Calculated properties

formula, space group, system, measured, method, calculated E_gap [eV]
cubic NiPt(CN)6, "Fm-3m, cubic", -, -, DFT-HSE06, 6.1
hexagonal Ti4GeN3, "P63/mmc, hexagonal", -, -, DFT-HSE06, 0.0
ZnIn2SnN4, Pmn21, start: HSE06, -, GW (G0W0@HSE06), 1.3
monoclinic Na2AgAuS2, "C2/m, monoclinic", -, -, r2SCANh, 2.5
tetragonal Ag2AuSn5P6, "I-42m, tetragonal", -, -, r2SCANh, 1.1
hexagonal Tc4Os2CN, "P-6m2, hexagonal", -, -, DFT-r2SCAN, 0.0
tetragonal Be2SiAs2Te, "I-4m2, tetragonal", -, -, DFT-HSE06, 1.4
monoclinic Si3P2, "C2/m, monoclinic", -, -, DFT-HSE06, 1.9
tetragonal ZnAs2, "P41212, tetragonal", -, ZnAs2 (P21/c): band gap 0.92 eV, DFT-HSE06, 1.7
monoclinic LiAgCu2O4, "C2/m, monoclinic", -, -, r2SCAN+U, 0.2
monoclinic Ca2CrRuO6, "P21/c, monoclinic", -, -, r2SCAN+U, 0.9
half-Heusler TiCoAs, F-43m, -, -, DFT-r2SCAN, 1.5
monoclinic MgBe3Te4, "Pm, monoclinic", -, -, G0W0 with spin-orbit coupling, 3.4
rhombohedral Sn3GeS4, "R3, rhombohedral", -, "Ge0.25Sn0.75S (Pnma): band gap 1.27 eV (nanostructure, diffuse reflectance)", HSEsol, 1.7
LaSc3Te6, C2/m, -, -, DFT-HSE06, 1.0
monoclinic NaCoGeO4, "P2/m, monoclinic", -, -, DFT-HSE06, 4.2
monoclinic Cs4Ag2Te3, "Pm, monoclinic", -, -, r2SCAN+rVV10, 0.6
monoclinic La2BiV2O8(PO4), "C2/c, monoclinic", -, -, DFT-HSE06, 4.1
tetragonal ZnBe4Se5, "I-4, tetragonal", -, -, DD-r2SCANH with spin-orbit coupling, 4.0
KFeS2, C2/c, -, -, DFT-HSE06, 2.2
monoclinic Al2CrV3O12, "C2/m, monoclinic", -, -, r2SCAN+U, 1.6
LiVO2, I41/amd, -, -, DFT-r2SCAN, 0.0
orthorhombic Ge3SiO8, "Cmmm, orthorhombic", -, -, G0W0 with spin-orbit coupling, 5.4
BeH2, P41212, -, -, DFT-HSE06, 6.5